ZnTe was studied in HSEsol, where its elastic constant C33 equals 74.5 GPa, its elastic constant C44 equals 34.2 GPa and its elastic constant C66 equals 34.2 GPa. Experimentally, ZnTe (F-43m) has a C44 of 31.2 GPa (cubic). Within r2SCAN+D4, rutile NiF$_{2}$ (space group P4$_{2}$/mnm) is found to have an elastic constant C33 of 226 GPa, an elastic constant C44 of 44.5 GPa and an elastic constant C66 of 106 GPa. Experimentally, it has a C33 of 220.8 GPa (300 K, ultrasonic pulse superposition), a C44 of 46.5 GPa (300 K, ultrasonic pulse superposition) and a C66 of 99.4 GPa (300 K, ultrasonic pulse superposition). Within rev-vdW-DF2, Mo (space group Im-3m) is found to have an elastic constant C33 of 477 GPa, an elastic constant C44 of 104 GPa and an elastic constant C66 of 104 GPa. In the lab, it shows a C44 of 107 GPa (bcc (A2)). MnP-type NiSi was studied in vdW-DF2, where its elastic constant C33 equals 180 GPa, its elastic constant C44 equals 72.1 GPa and its elastic constant C66 equals 86.9 GPa.